Computed values

Q: What does revTPSS give for AlTaO<sub>4</sub> in #115 (remark: doubtful: it includes the strain energy of another functional's geometry)?
A: The formation energy is -2.72 eV per atom.

Q: What does LDA give for α-Ga<sub>2</sub>O<sub>3</sub> in #167 (uniaxial strain ε = +1% along [0001])?
A: The electron effective mass is 0.22 electron masses.
In experiments on Ga2O3 (alpha (corundum, rhombohedral), R-3c), the electron mass is 0.297 m_e (film, in the basal plane, infrared ellipsometry).

Q: What does PBE give for HfVN<sub>2</sub> in #123 (FM ordering)?
A: The density of states within about 0.4 eV of the Fermi level is 0.658 states/eV per atom, the spin polarisation near the Fermi level is 38.51 % and the largest spin moment on one atom is 1.028 μB.

Q: What does TPSS give for Al<sub>2</sub>NP in #187?
A: The hole mass (harmonic mean over directions) is 1.389 m_e.

Task: estimate the vdW-DF-cx result for LiLa<sub>4</sub>CuO<sub>8</sub> in #65.
Answer: hole mass (harmonic mean over directions) 1.803 m_e

Q: What does RPBE give for GaAl<sub>11</sub> in #38?
A: The volume is 16.7 Å³ per atom.

Task: estimate the optB88-vdW result for NaAgO in I4/mmm (+1% uniaxial strain along [001]).
Answer: theoretical band gap 1.24 eV

Task: estimate the PBE+D3(BJ) result for TaPBr in #164.
Answer: lattice constant a 3.266 Å, lattice constant c 24.62 Å, density 8.520 g/cm³ and mean distance to the nearest neighbour 2.570 Å

Q: What does LDA give for A15 V3Ge in Pm-3n?
A: The density of states within about 0.2 eV of the Fermi level is 1.544 states/eV per atom.

Task: estimate the PET-OMat-S (machine-learned potential) result for VGeSi in #22 (+0.8% (010) biaxial strain).
Answer: energy relative to the unstrained cell 2.087 meV/atom and mean in-plane stress, positive in tension 3.014 GPa

Q: What does PBEsol give for PtNiCu in #156?
A: The formation energy is -0.01 eV per atom.

Q: What does PBE+U give for Fe2SnBiO6 in R3?
A: The formation energy is -1.72 eV per atom.

Q: What does MACE-MPA-0+D3(BJ) (machine-learned potential) give for Hf<sub>2</sub>ZrSSe<sub>5</sub> in #156 (-1.6% (0001) biaxial strain)?
A: The volume is 23.2 Å³ per atom.

Q: What does PET-OMat-S (machine-learned potential) give for InGa2N3 in I-4m2?
A: The shear modulus (Hill average) is 83.78 GPa, the Young's modulus (Hill average) is 211.2 GPa, the elastic constant C11 is 280.4 GPa, the elastic constant C12 is 43.42 GPa, the elastic constant C13 is 113.8 GPa and the elastic constant C33 is 218.5 GPa.

Q: What does CHGNet 0.3.0 (machine-learned potential) give for Hf<sub>2</sub>Ag in #139 (remark: doubtful: it relaxed to a cell whose proportions differ from the given one's by over 8%; without LO-TO splitting)?
A: The highest zone-center phonon is 126 cm⁻¹.

Q: What does PBEsol give for Sc<sub>3</sub>InGa<sub>2</sub>N<sub>6</sub> in #156?
A: The elastic constant C13 is 101.8 GPa, the elastic constant C33 is 414.2 GPa, the elastic constant C44 is 96.73 GPa, the Poisson's ratio (Hill average) is 0.274, the longitudinal speed of sound in a polycrystal is 7.703 km/s and the transverse speed of sound in a polycrystal is 4.301 km/s.

Task: estimate the PBEsol result for Ba<sub>4</sub>Nb<sub>2</sub>O<sub>9</sub> in #176 (+2.4% (0001) biaxial strain, out-of-plane dimension fixed) (remark: doubtful).
Answer: energy relative to the unstrained cell 11.88 meV/atom

Task: estimate the PBE result for CrMoN<sub>2</sub> in #194 (+3.6% (0001) biaxial strain).
Answer: volume 9.6 Å³ per atom

Q: What does HSEsol give for ScPb<sub>2</sub>NbO<sub>6</sub> in #38?
A: The theoretical band gap is 3.81 eV.
When ScPb2NbO6 (alloy, Pm-3m) is measured, the band gap is 3.2 eV (optical absorption edge).

Q: What does bond-order (force field) give for zinc-blende GaAs in F-43m (+3% uniaxial strain along [110])?
A: The volume is 23.0 Å³ per atom.
In experiments on unstrained GaAs (F-43m), the volume is 22.59 Å³/atom (diffraction).

Q: What does PBEsol give for PbBi in #123?
A: The bulk modulus is 51 GPa.

Task: estimate the PBEsol result for InGaAsSb in #25 (+1.5% (001) biaxial strain).
Answer: lowest optical phonon at the zone centre (negative if imaginary) 47.01 cm⁻¹

Q: What does PBEsol give for Ba2BiTaO6 in C2/m?
A: The electron effective mass is 0.45 electron masses.

Task: estimate the PBE+D3+SOC result for zinc-blende AlP in F-43m.
Answer: volume 20.7 Å³ per atom

Task: estimate the PBEsol result for Pt<sub>3</sub>Cd<sub>3</sub>In<sub>2</sub> in #25.
Answer: density 13.31 g/cm³, mean distance to the nearest neighbour 2.851 Å, lattice constant a 4.535 Å, lattice constant b 5.894 Å, lattice constant c 5.378 Å and mean distance from the In site to its first shell of neighbours 2.891 Å

Q: What does PET-MAD-S 1.6 (machine-learned potential) give for Ga<sub>3</sub>AlAs<sub>3</sub>Sb in #25?
A: The bulk modulus is 62 GPa.

Q: What does PBEsol give for GeC in #58?
A: The volume is 12.2 Å³ per atom.

Task: estimate the SevenNet-l3i5 (machine-learned potential) result for HfTaTi<sub>2</sub>O<sub>8</sub> in #65.
Answer: lowest optical phonon at the zone centre (negative if imaginary) 67.06 cm⁻¹

Q: What does PBEsol give for VWTi2O8 in Pmmm?
A: The density is 6.096 g/cm³, the mean distance to the nearest neighbour is 1.941 Å, the lattice constant a is 2.874 Å, the lattice constant b is 6.555 Å, the lattice constant c is 6.630 Å and the mean distance from the V site to its 6 nearest neighbours is 1.929 Å.

Q: What does WC give for HfMnGe in #189 (remark: doubtful: the result may owe much to the strain of another method's geometry)?
A: The magnetic moment is 0.52 μB per atom.

Task: estimate the MACE-MPA-0 (machine-learned potential) result for 14H-SiC (+1.6% (0001) biaxial strain, out-of-plane dimension fixed).
Answer: energy relative to the unstrained cell 9.702 meV/atom and mean in-plane stress, positive in tension 8.935 GPa

Task: estimate the PBEsol result for InGaPSb in #156 (-2% (0001) biaxial strain).
Answer: density of states within about 0.2 eV of the Fermi level 0.210 states/eV per atom, mean Fermi velocity 3.778 10⁵ m/s, energy relative to the unstrained cell 6.724 meV/atom and mean in-plane stress, positive in tension -1.985 GPa